DFT results

orthorhombic Sr4AuHg3 (Pmm2) by vdW-DF2 → average DOS within approximately ±0.2 eV of the Fermi level 0.547 states/eV per atom
AlB2-type CrB2 (P6/mmm) by DFT-PBEsol → average DOS within approximately ±0.2 eV of the Fermi level 0.863 states/eV per atom, Fermi-surface average of vF 2.755 10⁵ m/s, spin polarisation of the electronic states near the Fermi level 53.20 %, arithmetic mean of the Voigt and Reuss shear moduli 147.5 GPa, VRH-averaged elastic modulus E 374.6 GPa, stiffness matrix element C11 594.4 GPa [experimental value: shear modulus = 175 GPa (single crystal, 300 K, rectangular parallelepiped resonance), Young's modulus = 540 GPa, C11 = 583.7 GPa (single crystal, 300 K, rectangular parallelepiped resonance)]
hexagonal CaAg2 (P6/mmm) by MS2 → average DOS within approximately ±0.2 eV of the Fermi level 0.363 states/eV per atom, Fermi-surface average of vF 8.551 10⁵ m/s
Co2Sn3 (P63/mmc) by DFT-r2SCAN → average DOS within approximately ±0.2 eV of the Fermi level 0.684 states/eV per atom
hexagonal MnNi7 (P-6m2) by HISS → average DOS within approximately ±0.2 eV of the Fermi level 0.205 states/eV per atom, spin polarisation of the electronic states near the Fermi level -17.76 %, maximum site-projected spin moment 4.105 μ_B
monoclinic HfNi3Si4 (Pm), (010) in-plane biaxial strain of -3% by r2SCAN-L → average DOS within approximately ±0.2 eV of the Fermi level 0.443 states/eV per atom, ΔE vs. the undeformed cell 21.03 meV per atom, mean in-plane stress σ∥ (positive = tensile) -7.916 GPa
trigonal Ti5Ir3Ga2 (P3m1) by DFT-HSE06 → average DOS within approximately ±0.2 eV of the Fermi level 0.664 states/eV per atom
tetragonal Rb2VBr5 (I4mm) by rSCAN (remark: doubtful: the average over energy may be far from the value at the Fermi level itself, and can even change the other way) → average DOS within approximately ±0.2 eV of the Fermi level 0.696 states/eV per atom